First-principles data

HSE03 run on monoclinic ordered Sc0.75Ga0.25N (C2/m) finished: calculated lowest direct bandgap = 2.191 eV
DFT-PBE run on rhombohedral lanthanum oxide fluoride finished: formation enthalpy = -3.84 eV/atom [measured: formation enthalpy -1211 kJ/mol (powder, 298 K, oxide melt drop solution calorimetry)]
DFT (LDA) run on orthorhombic Li1 Sc1 Se2 (Pna2_1), on the lattice of LiInSe2 finished: electron effective mass m* = 2.55 m_e
AM05 run on trigonal ordered Ga0.5Al0.5N (P3m1), -2% uniaxial strain along [1-100] finished: reciprocal of the direction-averaged inverse hole effective mass = 0.569 m_e
PBE+D3(BJ) run on Li4BaN2 (I41/amd), -0.5% biaxial strain in the (110) plane finished: volume per atom = 14.6 Å^3/atom
SevenNet-0 (machine-learned potential) run on NaLaHfTiO6 (F-43m) finished: formation enthalpy = -3.13 eV/atom
PET-OMAD-S (machine-learned potential) run on tetragonal perovskite lead titanium oxide, +1.5% uniaxial strain along [100] finished: volume per atom = 12.6 Å^3/atom [measured: unstrained PbTiO3 (P4mm): volume 12.67 Å³/atom (158 K, diffraction)]
rev-vdW-DF2 run on h-boron nitride (P6_3/mmc), -1.5% biaxial strain in the (0001) plane (remark: without LO-TO splitting) finished: top zone-centre optical mode = 1430 1/cm [measured: unstrained BN (hexagonal, AA' stacking, P63/mmc): highest zone-centre phonon 1367 cm⁻¹ (infrared spectroscopy)]